DFT results

According to hybrid DFT (HSE06), Pd3SnO8 (P2/m) (temperature: 300) has a c-axis lattice thermal conductivity at 300 K from the Boltzmann transport equation with HSE06 of 32.33 W/mK. At the HSE06+D3 level, In3GaSb4 (I-42m) shows a theoretical smallest direct gap of 0.67 eV, a theoretical fundamental gap including spin–orbit effects of 0.42 eV, a crystal density of 5.88 g/cm3 and a formation energy with respect to competing phases of 6 meV per atom. According to DFT (r2SCAN), the (01-13) facet of SrGe8O2 (P-3m1) (remark: may be polar) has a specific surface energy of 1.08 J/m². At the hybrid DFT (HSE06) level, Nb2GaScO8 (Cm) shows a theoretical electronic band gap of 4.89 eV. According to r2SCAN+rVV10, Bi3La4 (I4/mmm) has a formation energy per atom of -1.14 eV atom⁻¹. According to DFT (r2SCAN), Nb2Ta4Ca3O12 (Pmm2) has a modulus of elasticity in shear of 91 GPa and a tensile modulus of 233 GPa. At the DFT (r2SCAN) level, HgZn2Se3 (P42/mnm) shows a formation energy per atom of -0.60 eV atom⁻¹. According to r2SCAN with the gap of HSE06, with independent particles, BeZnTe2 (I-42d) has a maximum principal index of refraction at λ = 633 nm of 2.85. At the DFT (r2SCAN) level, Cu3In9Se14 (P1) shows a bulk elastic modulus of 29 GPa. According to DFT (r2SCAN), HfLu4O8 (Cmcm) has a volume of 15.3 Å3/atom. At the r2SCAN, for one domain at 0 K level, AlZnKS3 (Cc) shows an absolute c-axis piezoelectric strain coefficient d_33 of 2.3 pC/N. According to r2SCAN+rVV10, BiCdSr2As (Cmc21) has a crystal density of 6.09 g/cm3, a formation energy with respect to competing phases of 12 meV per atom and an E_coh of 3.17 eV atom⁻¹. According to DFT (r2SCAN), Al2O3 (Cm) (remark: without LO-TO splitting) has a top zone-centre optical mode of 988 cm⁻¹. In experiments on Al2O3 (corundum, R-3c), the highest zone-centre phonon is 751 cm⁻¹ (ceramic, Raman backscattering). According to r2SCAN+rVV10, KSbO3 (R-3) has a crystal density of 4.57 g/cm3, a formation energy with respect to competing phases of 12 meV per atom and an E_coh of 4.29 eV atom⁻¹. According to r2SCAN+rVV10, GaAlSb2 (I-42d) has a net spin moment of 0.00 μ_B/atom. According to DFT (r2SCAN), NH4AlGeO4 (I-4) has a bulk elastic modulus of 72 GPa. At the r2SCAN+rVV10 level, the (0001) facet of Cd2YKTe4 (P-3m1) shows a specific surface energy of 0.47 J/m². At the r2SCAN+rVV10 level, CaGe5P6Se18 (P1) shows a formation energy per atom of -0.31 eV atom⁻¹. According to AMSET without the carriers' screening of phonons (r2SCAN's bands fitted to HSE06's, with spin-orbit coupling), Sb2Te3 (P-3m1) (temperature: 600, bands: hse06, carriers: electrons, doping: 19) has a POP share of the total electron scattering rate at 600 K (pure crystal) of 88 %, an electron POP scattering rate at 600 K (undoped crystal) of 44.7 per ps, an AMSET n-type conductivity at 600 K for n = 10¹⁹ cm⁻³ of 239 S/cm and an AMSET thermopower at n = 10¹⁹ cm⁻³ and T = 600 K of -235 μV/K. At the DFT (r2SCAN) level, CdAg2GeS4 (I-42m) shows a bulk elastic modulus of 62 GPa. According to r2SCAN+rVV10, Na7Ge3Se7 (P-1) has a theoretical electronic band gap of 1.36 eV. At the r2SCAN+rVV10 level, NaPtSeS (C2/m) shows a crystal density of 7.04 g/cm3, a formation energy with respect to competing phases of 75 meV per atom, an E_coh of 3.98 eV atom⁻¹ and a total density of states (TDOS) at E_F of 0.01 per eV per atom. At the hybrid DFT (HSE06) level, AgThNb2O3N3 (R3) shows a theoretical smallest direct gap of 2.38 eV, a theoretical fundamental gap including spin–orbit effects of 2.22 eV, a crystal density of 7.89 g/cm3 and a formation energy with respect to competing phases of 369 meV per atom. According to DFT (r2SCAN), NaBaMgGaS4 (I-4) (remark: without LO-TO splitting) has a top zone-centre optical mode of 365 cm⁻¹.